Calculated properties

crystal  symmetry  system  lab value  method  result
Ti3SiRu4  Im-3m  -  -  PBEsol  electronic density of states near the Fermi level (within about 0.4 eV) 0.183 states/eV per atom; G_Hill 128.0 GPa; modulus of elasticity (Hill average) 327.8 GPa; highest Γ-point phonon frequency of the simulation cell 320.1 cm^-1; energy relative to the composition-weighted average of TiRu and SiRu in their Pm-3m forms -78.95 meV per atom; Poisson's ratio (Hill) 0.280
CaSn  Cmcm  -  -  PBEsol  cell volume per atom 29.3 A^3/atom
NiB  Cmcm  under biaxial strain of -1.2% in the (100) plane  -  r2SCAN  electronic density of states near the Fermi level (within about 0.2 eV) 0.269 states/eV per atom; average Fermi velocity 4.726 10⁵ m/s; unscreened plasma energy averaged over polarisation directions 4.967 eV; bulk resistivity × MFP, directional mean 11.33 10⁻¹⁶ Ω m²; strain-induced change in total energy 3.107 meV per atom; average in-plane normal stress (+ tensile, − compressive) -5.434 GPa
KMgBi  P4/nmm  -  thermal conductivity = 0.929 W/(m K) (single crystal, along c, 300 K, steady-state heater and sink), thermal conductivity = 3.4 W/(m K) (single crystal, in the basal plane, 300 K, steady-state heater and sink)  PET-MAD-S 1.6 (machine-learned potential)  κl,avg (300 K) 2.966 W/m-K; phonon thermal conductivity perpendicular to the c-axis at 300 K 3.916 W/m-K; c-axis κ_lat at 300 K 1.067 W/m-K; orientation-averaged phonon thermal conductivity at 300 K for isotopically pure material 3.003 W/m-K